Computed values

Crystal	Space group	Case	Method	Bulk modulus [GPa]	expt.
SrBiCdFeO6	P21	-	r2SCAN+U	154	-
CrZrO4	I41md	-	r2SCAN	218	-
TiWFe3Be	P63mc	-	PBEsol	233	-
LiTi2Co2Rh4InSn2	I4/mmm	-	PBEsol	169	-
bismuth triselenide (Bi2Se3)	Fd-3m	-	r2SCAN+D4	8	Bi2Se3 (rhombohedral tetradymite, R-3m): bulk modulus = 53 GPa (300 K, high-pressure powder XRD)
Sc4O5	I4/m	-	r2SCAN	171	-
CoPd5Bi4Se4	C2	-	r2SCAN	58	-
chromium aluminum carbide MAX phase	P6_3/mmc	-	r2SCAN	167	bulk modulus = 138 GPa (polycrystal, ultrasonic speeds of sound)
Ba2MoTcO6	Fm-3m	-	r2SCAN	184	-
clinopyroxene zinc metasilicate	-	ISPIN = 1	r2SCAN+U+rVV10	98	ZnSiO3 (clinopyroxene HT-C2/c): bulk modulus = 75 GPa
Ni6MnFe2Si3O16	R3m	-	r2SCAN	209	-
Cs2AgCu2Fe2TaSe8	P2	-	r2SCAN	20	-
Pb8Ti8O23	Pm	-	r2SCAN+U	63	-
lithium arsenide (Li3As)	P6_3/mmc	-	r2SCAN+rVV10	37	-
Y2Re2O7	Fd-3m	-	r2SCAN	206	-
FeNiSi	Pnma	-	r2SCAN	173	-